tetragonal Mn$_4$CoBi$_2$ (I4/mcm, no. 140) / DFT-PBE / cell length a: 10.34 Å / lattice parameter c: 4.877 Å
monoclinic CSi$_2$ (Cm, no. 8) / DFT-PBEsol / average nearest-neighbor distance at the 4-coordinate C site: 1.913 Å
rhombohedral ScGaAl$_2$O$_6$ (R3, no. 146) / WC / theoretical band-gap energy: 4.11 eV
tetragonal Ag$_4$BN$_2$Cl (P4/mmm, no. 123) / PET-OMAD-S (machine-learned potential) / lowest zone-centre optic mode frequency (negative when imaginary): 27.93 cm^-1
orthorhombic In$_2$PAs (Pmn2$_1$, no. 31) / DFT-PBEsol / cell volume per atom: 26.7 Å³/atom
rhombohedral Pb$_7$S$_4$Se$_3$ (R-3m, no. 166), +0.75% [0001] uniaxial strain / PET-OMat-S (machine-learned potential) / elastic strain energy: 0.196 meV per atom / axial stress under uniaxial loading (tensile positive): 0.302 GPa
cubic ZnCd$_3$O$_4$ (P-43m, no. 215), +0.75% [001] uniaxial strain / PBEsol+D3 / elastic strain energy: 0.014 meV per atom / axial stress under uniaxial loading (tensile positive): 0.066 GPa
CsCl-type PdMg (Pm-3m, no. 221) / MACE-MPA-0 (machine-learned potential) / shear modulus (VRH average): 33.87 GPa / Hill Young's modulus E$_H$: 89.99 GPa / c$_{11}$: 109.0 GPa / c$_{12}$: 76.72 GPa / c$_{44}$: 55.38 GPa / Hill-averaged Poisson ratio: 0.329
B2 RuAl, -2.4% [001] uniaxial strain / SevenNet-l3i5 (machine-learned potential) (remark: without LO-TO splitting) / highest phonon wavenumber at q = 0 (without LO–TO splitting): 245 cm^-1
monoclinic K$_3$GaO$_3$ (C2/m, no. 12) / DFT-PBE (remark: doubtful: it includes the strain energy of another functional's geometry) / enthalpy of formation: -1.55 eV atom⁻¹
Ru9Rh (P-6m2), -3% biaxial strain in the (0001) plane, other dimensions held / SevenNet-0 (machine-learned potential) / elastic strain energy: 48.42 meV per atom / mean in-plane stress σ$_∥$ (positive = tensile): -20.30 GPa
Ca2TiSnO6 (P4/mmm) / HSE03 / theoretical band-gap energy: 3.17 eV
monoclinic RuIrO$_4$ (P2$_1$/c, no. 14) / DFT-PBEsol / electronic density of states near the Fermi level (within about 0.4 eV): 0.558 states/eV per atom
rock-salt RbBr / HSE06+D4 / theoretical band-gap energy: 5.33 eV [measured: band gap = 7.2 eV]
Nb (Im-3m), -1.5% biaxial strain in the (001) plane / r²SCAN+SOC / theoretical band-gap energy: 0.00 eV [measured: unstrained Nb (Im-3m): band gap = 0 eV (a metal, no gap)]
orthorhombic Cu$_2$AlGaO$_4$ (Imm2, no. 44), +0.5% biaxial strain parallel to (001) / DFT (LDA) / m$_e$*: 0.53 mₑ
CdZnTe2 (P3m1), -0.8% uniaxial strain along [1-100] / DFT-PBEsol / theoretical band-gap energy: 0.69 eV
rhombohedral TlLuO$_2$ (R-3m, no. 166) / DFT (r2SCAN) / m$_h$* (harmonic average over directions): 0.593 mₑ
orthorhombic Mg$_2$ScTa (Pmm2, no. 25) / MACE-MPA-0 (machine-learned potential) / cell volume per atom: 20.6 Å³/atom
HfSeTe, freestanding sheet, +2.4% in-plane biaxial strain / PET-OMat-S (machine-learned potential) / elastic strain energy: 9.324 meV per atom / mean in-plane 2D stress (positive = tensile): 1.395 N/m
trigonal MgZnO$_2$ (P3m1, no. 156), P = 10 GPa / DFT-PBE / volumetric change: -6.821 %
CsTaS3 (P63mc), +2% biaxial strain in the (0001) plane / PET-OMat-S (machine-learned potential) / cell volume per atom: 31.2 Å³/atom
monoclinic HfZr$_2$CN$_2$ (C2, no. 5), +1.2% [010] uniaxial strain / DFT-PBE / longest N–neighbour distance in the first coordination sphere: 2.374 Å / strain averaged over the two transverse directions: -0.272 %
wurtzite InP (P6$_3$mc, no. 186) / SevenNet-0 (machine-learned potential) / shear modulus (VRH average): 29.83 GPa / Hill Young's modulus E$_H$: 76.15 GPa / c$_{11}$: 102.1 GPa / c$_{12}$: 39.70 GPa / c$_{13}$: 35.35 GPa / c$_{33}$: 87.40 GPa [measured: InP (F-43m): shear modulus = 34.3 GPa (isotropic average of measured elastic constants), Young's modulus = 86 GPa]
orthorhombic Ba$_2$CaFeO$_4$ (Pmmm, no. 47) / DFT-PBEsol / net magnetic moment μ: 0.43 μ_B/atom
Al2Ga2P3As (Pm), at 1 GPa / DFT-PBE / cell volume per atom: 21.5 Å³/atom
chalcopyrite CdSnAs2 (I-42d) / DFT (LDA) / c$_{44}$: 36.37 GPa / Hill-averaged Poisson ratio: 0.301 / longitudinal sound velocity v$_l$ (polycrystalline): 4.037 km/s / speed of sound (shear waves, polycrystal): 2.155 km/s / Debye temperature Θ$_D$ from the average sound velocity: 238.5 K [measured: transverse speed of sound = 2.06 km/s, Debye temperature = 234 K (chalcopyrite, calorimetric, 0 K value, low-temperature specific heat)]
orthorhombic CsSbI$_4$ (Cmmm, no. 65) / PBE0 / theoretical band-gap energy: 2.73 eV
monoclinic YInSc$_5$N$_7$ (Cm, no. 8), +1% biaxial strain parallel to (001) / DFT-PBE / theoretical smallest valence-to-conduction band gap at the same k-point: 1.112 eV
In2SeS, sheet / DFT-PBE (remark: doubtful) / CBM depth below vacuum: 4.72 eV
rhombohedral CdSnP$_2$ (R3m, no. 160) / PET-MAD-S 1.6 (machine-learned potential) / enthalpy of formation: -0.11 eV atom⁻¹ [measured: CdSnP2 (I-42d): formation enthalpy = -89.8 kJ/mol, or -0.233 eV/atom]
tetragonal Ti$_2$Ta$_2$NbNi$_5$ (P4/mmm, no. 123), in the Ti$_2$Ta$_2$NbRu$_5$ lattice / DFT-PBEsol / mean nearest-neighbor separation: 2.655 Å / mean radius of the first coordination shell around the nickel site: 2.831 Å